We ran DFT-r2SCAN on NbIr (Pmma) and found that its cell volume per atom is 15.9 Å^3/atom. Experimentally, NbIr (P4/mmm) has a volume of 15.68 Å³/atom (diffraction).
When AlTa₄Te₄ (Pbam) is calculated with r²SCAN+rVV10, the cell volume per atom is 26.3 Å^3/atom.
We ran r²SCAN+rVV10 on ordered Ta₁.₅Nb₀.₅S₃ (P6₃22) and found that its cell volume per atom is 18.2 Å^3/atom.
We ran DFT-r2SCAN on RbBa4Nb13O22 (P4/nmm) and found that its cell volume per atom is 13.8 Å^3/atom.
We ran DFT-r2SCAN on K3VO4 (P213) and found that its cell volume per atom is 17.6 Å^3/atom. Experimentally, K3VO4 (I-42m) has a volume of 17.82 Å³/atom (diffraction).
When LiInHfZrS6 (C2/c) is calculated with r²SCAN+rVV10, the cell volume per atom is 22.1 Å^3/atom.
We ran r²SCAN+rVV10 on NbMo₄As₄ (I4/m) and found that its cell volume per atom is 17.1 Å^3/atom.
We ran DFT-HSE06 on Li₆Zn₄Si₃O₁₃ (P6₃) and found that its cell volume per atom is 10.4 Å^3/atom.